Simulation summary

[WC] CHfN2Ti2 (#164), zirconium substitutional on titanium (ZrTi), sublattice concentration 1/8 (remark: doubtful: it includes the strain energy of another functional's geometry): energy of substitution = 0.3 eV
[PBE+D3(BJ)] ZrSSe (P3m1): average volume per atom = 23 A^3/atom
[PET-OMAD-S (machine-learned potential)] AgInSn (#38), (010) facet, thickness t = 6.9 Å: specific surface energy = 0.6 J m⁻²
[MACE-MPA-0 (machine-learned potential)] AuSi3Sr (#107), neutral vacancy on the strontium sublattice (VSr), 25 atoms per supercell, pure elements as reference: formation enthalpy = 2.8 eV
[HSE06@PBE] InGaSe2 (R3m), sheet, 3 layers (remark: doubtful): ionization energy = 5.9 eV
[GGA-PBE] CSi (#139), neutral vacancy on the carbon sublattice (VC), (001) biaxial strain ε = +2%, 32-atom cell, Si-rich limit (remark: doubtful: it includes the strain energy of another functional's geometry): formation enthalpy = 1.3 eV
[r²SCAN] AsNb2P (#1), hafnium substitutional on niobium (HfNb) (site 2 of 4), sublattice concentration 1/12: computed HOMO-LUMO energy gap ΔE_HL = 0.000 eV
[GGA-PBEsol] AsOTa (#14), (010) facet, thickness t = 11.3 Å: density of states N(E) averaged over approximately E_F ± 0.2 eV = 0.322 states/eV per atom
[GGA-PBE] RuO2 (P42/mnm): density of states N(E) averaged over approximately E_F ± 0.4 eV = 0.641 states/eV per atom
[PBE0] CsS4Sb2 (#2), neutral vacancy on the antimony sublattice (VSb) (site 2 of 2), cell size N_atoms = 28 (remark: doubtful): computed width of the largest electronic gap close to E_F = 1.472 eV; vs experimental value: undoped CsS4Sb2 (P-1): band gap 2.05 eV (experimental gap quoted from McCarthy and Kanatzidis)
[PET-MAD-S 1.6 (machine-learned potential)] HfMoP (#189), (10-10) facet, thickness t = 17.8 Å: specific surface energy = 2.4 J m⁻²
[HSE06@PBE] CLi (#71), (100) facet, thickness t = 5.4 Å: electron affinity (EA) = 2.2 eV
[BLYP] BiNaO6Ti2 (#146), antimony substitutional on titanium (SbTi) (3-fold site), sublattice concentration 1/8: computed width of the largest electronic gap close to E_F = 2.558 eV, computed HOMO-LUMO energy gap ΔE_HL = 0.000 eV; vs experimental value: undoped Bi0.5Na0.5TiO3 (rhombohedral perovskite, R3c): band gap 3.07 eV (powder, UV-vis absorption)
[HSE] ZrS2 (Pca21), (100) surface, 6.4 Å film: electron affinity (EA) = 2.9 eV
[r2SCAN+rVV10] FeMnP2S6 (#5), 2D sheet, thickness of 2 layers: density of states N(E) averaged over approximately E_F ± 0.2 eV = 0.429 states/eV per atom, spin polarisation of the electronic states near the Fermi level = -80.69 %, largest local magnetic moment (spin contribution) = 4.326 μB
[PBE+D3(BJ)] PS3Zn (#12), 2D sheet, thickness of 2 layers: mean nearest-neighbor separation = 2.143 Å, height difference Δz between the highest and lowest atoms = 9.627 Å, average spacing between neighboring layers = 6.401 Å